According to GGA-PBE, a neutral W vacancy in a sheet of WS2 (36-atom cell) has an EA of 5.29 eV.
At the r2SCAN+D3(BJ) level, an atomically thin sheet of monoclinic Ga3Te2Se [Cm] (1 layer) (remark: doubtful) shows an EA of 3.39 eV.
According to HSE06@PBE, an orthorhombic SnGe2C3(010) slab [Imm2] (5.0 Å film, hydrogen-capped) has an EA of 1.47 eV.
According to GGA-PBE, the (11-20) surface of Al2NP [P3m1] (3.5 Å film) has an EA of 3.08 eV.
At the LDA level, an atomically thin sheet of r-BN (4 layers) (remark: doubtful) shows an EA of 2.26 eV. Experiment gives BN (cubic, F-43m) an electron affinity of -0.3 eV.
According to r²SCAN, an orthorhombic Au2O3(010) slab [Fdd2] (12.8 Å film) has an EA of 6.28 eV.
According to rVV10, the (100) surface of HfO2 [P42/nmc] (5.4 Å film) has an EA of 2.55 eV. Measurements on HfO2 (phase not stated) find an electron affinity of 2.5 eV.
At the PBE+D3(BJ) level, an atomically thin sheet of orthorhombic Sb2Te3 [Pnma] (2 layers) shows an EA of 4.05 eV.
According to HSE06@PBE, a film with its surfaces parallel to the (100) planes of NaHS (about 11 Å thick (on the ordered crystal's own axes), with K for the outermost Na) has an EA of 0.90 eV.
At the GGA-PBE level, an atomically thin sheet of Sb4S3SeTe2 (remark: doubtful) shows an EA of 4.49 eV.
According to LDA, a tetragonal ZrOS(100) slab (3.6 Å film) has an EA of 4.77 eV.
According to GGA-PBE, the (11-20) surface of Al3PAs2 [P3m1] (6.0 Å film) has an EA of 5.06 eV.
At the revTPSS level, a chalcopyrite LiInTe2(110) slab [I-42d] (13.8 Å film) shows an EA of 3.89 eV.
At the GGA-PBEsol level, the (11-20) surface of Ba2ScTaS6 [R-3] (14.1 Å film) shows an EA of 4.97 eV.
According to r²SCAN, a sheet of Mo4Se5S3 [Cm] (2 layers) (remark: doubtful) has an EA of 4.00 eV.
According to HSE, a cubic CdO(110) slab [F-43m] (5.5 Å film) has an EA of 4.49 eV.
At the vdW-DF level, an ilmenite LiNbO3(0001) slab (13.9 Å film) shows an EA of 2.78 eV. When LiNbO3 (R3c) is measured, the electron affinity is 1.5 eV.
At the GGA-PBEsol level, a monoclinic LaYSc2O6(010) slab [Cm] (6.8 Å film) shows an EA of 1.67 eV.
According to r²SCAN, an orthorhombic YSc3InN5(010) slab [Imm2] (4.6 Å film) has an EA of 2.28 eV.
According to GGA-PBEsol, a rhombohedral Al2AsSb(11-20) slab [R3m] (6.3 Å film) has an EA of 4.89 eV.
According to LDA, a film with its surfaces parallel to the (110) planes of SiO2 (about 12 Å thick, with S for the outermost O) has an EA of 4.27 eV.
According to rev-vdW-DF2, a sheet of α-GeSe [Pnma] (3 layers) has an EA of 3.81 eV. In the lab, GeSe (Pnma) shows an electron affinity of 4.27 eV (ionisation energy less the band gap).
According to LDA, an orthorhombic InGaAlSb3(010) slab [Imm2] (8.9 Å film) has an EA of 4.07 eV.
According to HSE06@PBE, an atomically thin sheet of tetragonal PbSnO2 [P4/nmm] (3 layers) (remark: doubtful) has an EA of 2.41 eV.
According to PBE+D3(BJ), a film with its surfaces parallel to the (10-10) planes of ZnTe (about 7 Å thick, with Se for the outermost Te) has an EA of 3.77 eV.
At the GGA-PBE level, an atomically thin sheet of Zr8S8Te3Se5 shows an EA of 5.02 eV.
At the GGA-PBEsol level, an atomically thin sheet of rhombohedral CrBr3 (1 layer) shows an EA of 4.71 eV.
According to LDA, a tetragonal KAuCl4(100) slab [I4/mcm] (10.6 Å film) has an EA of 5.70 eV.
At the PBE+D3(BJ) level, a B1 LiCl(110) slab (7.2 Å film) shows an EA of 1.68 eV.
At the GGA-PBE level, the (100) surface of Na3Ag2Cl5 [C2/m] (11.5 Å film) shows an EA of 4.43 eV.
According to HSE, an O'3-NaNiO2(100) slab (10.1 Å film) (remark: doubtful: this k-mesh is coarse for a metal) has an EA of 5.26 eV.
At the vdW-DF-cx level, an atomically thin sheet of rhombohedral InTe [R3m] (1 layer) shows an EA of 3.76 eV.